With PET-OMAD-S+D3(BJ) (machine-learned potential), we obtain for LiSn2I5 (space group C2, monoclinic) (+2% uniaxial strain along [100]) a mean atomic volume of 34.7 Å³/atom.

Calculations on TiPSe (space group Immm, orthorhombic) with optPBE-vdW yield a formation energy per atom of -0.96 eV atom⁻¹.

With r2SCAN, we obtain for Mo4Ru (space group I4/m, tetragonal) a formation energy per atom of 0.10 eV atom⁻¹.

Calculations on wolframite-type ScTaO4 (space group P2/c, monoclinic) (-2% uniaxial strain along [010]) with evGW@r2SCAN yield a calculated direct band gap of 6.826 eV.

Calculations on W2V2CN3 (space group Pm, monoclinic) (on the lattice of Nb2V2CN3) with PBEsol+DMFT yield a highest long-lived on-site d-electron moment in the paramagnetic (PM) phase of 0.440 Bohr magnetons, a largest instantaneous d-shell moment m_inst of 1.813 Bohr magnetons and a quasiparticle mass renormalisation of 1.344.

With GAM, we obtain for In2Al2PSb3 (space group R3m, rhombohedral) a mean atomic volume of 31.6 Å³/atom.

With PBEsol, we obtain for LaLuV2O8 (space group I-4m2, tetragonal) (+1% biaxial strain in the (001) plane, other dimensions held) an εs of 13.8.

Calculations on rock-salt BaS with B1WC yield a calculated electronic band gap of 3.13 eV. In experiments on it, the band gap is 4.0 eV.

Calculations on Ca2SnO4 (space group I4/mmm, tetragonal) with PBEsol yield a mean atomic volume of 13.7 Å³/atom. As measured, Ca2SnO4 (Pbam) has a volume of 13.02 Å³/atom (diffraction).

Calculations on La2Ni2GeP (space group P-6m2, hexagonal) with MACE-MPA-0 (machine-learned potential) yield a mean atomic volume of 20.5 Å³/atom.

Calculations on MgCdVO4 (space group Cm, monoclinic) with HSE06 yield an average distance d_avg from Mg to the 5 nearest atoms of 2.040 Å and an average distance d_avg from Cd to the 5 nearest atoms of 2.270 Å.

With PBEsol, we obtain for W5MoAl2 (space group P-4m2, tetragonal) a frequency of the lowest Γ-point optical mode (negative values denote imaginary frequencies) of 125.8 cm^-1, a phonon-limited basal-plane resistivity at room temperature of 23.65 micro-ohm cm, a c-axis resistivity due to electron-phonon scattering at room temperature of 21.25 micro-ohm cm, a dimensionless electron–phonon coupling λel-ph of 0.388 and an electronic mean free path at room temperature of 6.088 nm.